First-principles data

compound & symmetry & system & method & result & measured \\
\hline
Na$_3$PSe$_4$ (sodium tetraselenophosphate) & Pmn2$_1$ & - & PBEsol & ΔH$_f$ -0.66 eV atom⁻¹ & - \\
SnS (stannous sulfide) & P6$_3$mc & - & vdW-DF3-opt2 & calculated energy band gap 0.29 eV & SnS (herzenbergite, Pnma): band gap = 1.1 eV (indirect) \\
CMoNTi3 & Imm2 & - & PBEsol & bulk elastic modulus 198 GPa & - \\
Y2Pt3AuAl2 & P3m1 & on the lattice of Y2Pt3NiAl2 & r²SCAN & phonon-limited basal-plane resistivity at room temperature 15.04 uOhm cm; c-axis electron-phonon resistivity at room temperature 40.63 uOhm cm; EPC constant λ 0.359; average distance an electron travels between collisions at room temperature 8.105 nm & - \\
Ag$_3$Pt$_4$Zn & I4/mmm & - & HSE12s & V/N 15.7 Å3/atom & - \\
PdNiGe & P4/nmm & uniaxial strain ε = +1% along [110] & r²SCAN & DOS within ~0.2 eV of E$_F$ 0.163 states/eV per atom; strain energy per atom 0.824 meV per atom; stress along the uniaxial loading direction (positive for tension) 1.929 GPa & - \\
Y$_2$ScRh$_3$Ni$_3$In$_3$ & Imm2 & - & r²SCAN & mean separation ⟨d⟩ between yttrium and its 8 closest neighbors 2.859 Å & - \\
ordered Zn$_{0.5}$Cd$_{0.5}$SiGeO$_5$ & C2 & - & MACE-MPA-0 (machine-learned potential) & V/N 11.0 Å3/atom & - \\
Cd5SSe2Te2 & R3m & - & PET-OMAD-S+D3(BJ) (machine-learned potential) & ΔH$_f$ -0.41 eV atom⁻¹ & - \\
W2IrNi & Pmm2 & -3% uniaxial strain along [100] & HSE06 & V/N 13.7 Å3/atom & - \\
HfTaNbC3 & Imm2 & -1% uniaxial strain along [100] & HSE06 & calculated energy band gap 0.00 eV & - \\
ordered CdS$_{0.2}$Se$_{0.8}$ & I4/mmm & - & HSEsol & calculated direct band gap 1.210 eV & - \\
Sr$_2$PBr & I4$_1$/amd & - & PBEsol & ΔH$_f$ -1.62 eV atom⁻¹ & - \\
CaPtPb$_2$O$_6$ & Cmmm & pressure: 7.5 GPa & r²SCAN & a-axis length 7.466 Å; b 10.54 Å; c-axis lattice parameter 3.408 Å; mass per unit volume 9.234 g/cc; mean distance to the closest neighbouring atom 2.076 Å; min. Pb–1NN distance 2.136 Å & - \\
β-beryllium monoxide & - & uniaxial strain ε = -1% along [110] & MS0 & calculated direct band gap 8.310 eV & unstrained BeO (wurtzite, P63mc): band gap = 10.6 eV \\
Mg$_2$PdO$_4$ & Cmmm & - & SevenNet-l3i5 (machine-learned potential) & bulk elastic modulus 97 GPa & - \\